W2Mo2S5Se3 (space group Cm), In substituting for Mo (next to 5 S and 1 Se), 1 in 4
functional: PBE+D3(BJ)
computed widest gap near the Fermi level: 0.406 eV
computed gap between filled and empty levels: 0.000 eV

Li₂MgSnGe₂ (space group R3m, rhombohedral), (112̄0)-oriented surface, 4.5 Å thick
functional: DFT-PBE
ionization energy: 3.90 eV

LaNi4Al (space group P-6m2), Cd substituting for Al, 1 in 6
functional: DFT-r2SCAN
density of states within about 0.4 eV of the Fermi level: 0.659 states/eV per atom

Sn3SiGe4 (space group R3)
functional: DFT (LDA)
density of states within about 0.4 eV of the Fermi level: 0.313 states/eV per atom

Zn₃CdTe₄ (space group P4̄3m, cubic)
functional: Stillinger-Weber (force field)
volume: 29.7 Å³/atom

niobium monocarbide, (001) slab, thickness ~11 Å, Ta replacing the outermost Nb atoms
functional: WC
density of states within about 0.2 eV of the Fermi level: 0.400 states/eV per atom

Ti₂AlCu (space group P4/mmm, tetragonal), neutral H interstitial (Hᵢ), 32-atom host supercell
functional: DFT-PBEsol
density of states within about 0.4 eV of the Fermi level: 0.901 states/eV per atom

La2ScInO6 (space group P21/c)
functional: B3LYP
computed smallest direct gap: 6.458 eV

gallium metaphosphate (space group Cc, monoclinic)
functional: MACE-MPA-0+D3(BJ) (machine-learned potential)
shear modulus (Hill average): 49.32 GPa
Young's modulus (Hill average): 117.7 GPa
highest zone-centre vibration of the computed cell: 1275 cm⁻¹
Poisson's ratio (Hill average): 0.193
longitudinal speed of sound in a polycrystal: 6.351 km/s
transverse speed of sound in a polycrystal: 3.916 km/s

3R-molybdenum disulphide (space group R3m, rhombohedral), 2D form, 5 monolayers
functional: HSE06@PBE
remark: doubtful: the step to a band edge, which was taken from another method's bands, may not hold here
computed smallest direct gap: 2.123 eV

MgCoF4 (space group Cmmm)
functional: DFT-PBEsol
lowest optical phonon at the zone centre (negative if imaginary): 78.79 cm⁻¹

lithium cyanamide (space group I4/mmm, tetragonal)
functional: DFT (LDA)
remark: doubtful: it includes the strain energy of another functional's geometry
energy of formation: -0.84 eV/atom

Ta2N2SeS (space group P4mm)
functional: DFT-r2SCAN
elastic Debye temperature: 352.9 K

B2 CoAl (space group Pm-3m), (110) surface, 11.9 Å film
functional: WC
computed band gap: 0.00 eV
measured: bulk CoAl (Pm-3m): band gap = 0 eV (metallic, no gap)

PtTe2, (10-10) film, about 14 Å thick, with Se for the outermost Te
functional: DFT-PBEsol
mean distance to the nearest neighbour: 2.615 Å
height between the outermost atoms: 12.09 Å
distance from a replaced site to the nearest atom of the rest of the film: 2.531 Å

CaMoS2Cl (space group I-4m2), (100) surface, 7.6 Å film
functional: DFT (LDA)
ionization energy: 5.26 eV

AlIn2GaP4 (space group Pm)
functional: DFT-PBEsol
computed band gap: 1.12 eV
measured: Al0.25Ga0.25In0.5P (alloy, F-43m): band gap = 2.25 eV (disordered alloy, at direct-indirect crossover composition)

Ti3Se4 (space group P63/m)
functional: GFN1-xTB (tight binding)
remark: doubtful: it relaxed to a cell whose proportions differ from the given one's by over 8%
density of states within about 0.4 eV of the Fermi level: 2.354 states/eV per atom

NbAsP, (100) slab, thickness ≈ 8 Å, indices referred to the ordered cell, Sb substituted for the outermost As
functional: DFT-PBEsol
mean distance to the nearest neighbour: 2.474 Å
height between the outermost atoms: 6.400 Å
distance from a replaced site to the nearest atom of the rest of the film: 2.905 Å

InGa₅Al₂P₆Sb₂ (space group Fmm2, orthorhombic)
functional: DFT-PBEsol
hole mass (harmonic mean over directions): 0.182 m_e
energy of mixing from Ga3AlP3Sb and In3AlP3Sb in the Pmm2 structure: 1.591 meV/atom

α-Ti (space group P63/mmc), (0001) surface, 9.3 Å film
functional: RPBE
work function: 4.33 eV
measured: work function = 4.45 eV (hcp, (0001) face)

iron palladium (space group P6₃/mmc, hexagonal), (101̄0)-oriented surface, 4.6 Å thick
functional: DFT-PBE
work function: 4.60 eV

AlBAs₂ (space group R3m, rhombohedral), (112̄0)-oriented surface, 5.6 Å thick
functional: DFT-PBE
mean distance to the nearest neighbour: 2.163 Å
distance between the film's outermost nuclei: 4.506 Å
shortest distance between two atoms: 2.059 Å

PdNi (space group P-6m2), (11-20) surface, 5.3 Å film
functional: DFT-PBEsol
surface energy: 1.99 J/m2

Hf₂Ti₄C₃N₃ (space group Cm, monoclinic)
functional: DFT (LDA)
remark: doubtful: it includes the strain energy of another functional's geometry
energy of formation: -1.56 eV/atom

Ag₄AuCuSn₆ (space group R3̄, rhombohedral)
functional: PET-OMAD-S (machine-learned potential)
remark: doubtful: the cell and its end members may not have kept one structure
energy of mixing from Au5CuSn6 and Ag5CuSn6 in the R-3 structure: 1.334 meV/atom

WMoSe4 (space group Pmma), sheet, 1 layer
functional: HSE06@PBE
computed smallest direct gap: 1.956 eV
measured: bulk WMoSe4 (alloy, P63/mmc): smallest direct gap = 1.6 eV (80 K, reflectance)

WMoSeTe₃ (space group P3m1, trigonal), neutral Se vacancy (V_Se), 24-atom host supercell
functional: DFT-PBE
remark: doubtful
net spin moment of the cell: 0.222 μB
largest spin moment on one atom: 0.097 μB

Mg2SSe (space group C2/m), neutral S vacancy, under -2.4% of biaxial strain in the (11-20) plane ({110} on the underlying cubic axes), 72-atom cell, from the pure elements
functional: DFT-PBE
remark: doubtful: it includes the strain energy of another functional's geometry
defect formation energy: 4.12 eV

aluminum nitride, Ge-for-Al substitution (Ge_Al), +2.4% (0001) epitaxial strain, dopant fraction 1/36
functional: SevenNet-l3i5+D3(BJ) (machine-learned potential)
substitution energy: 2.87 eV

SrCl2, (010) film, about 13 Å thick, with I for the outermost Cl
functional: DFT-PBEsol
computed band gap: 3.82 eV

beta-nickel hydride, (001)-oriented surface, 9.3 Å thick
functional: BLYP
work function: 4.08 eV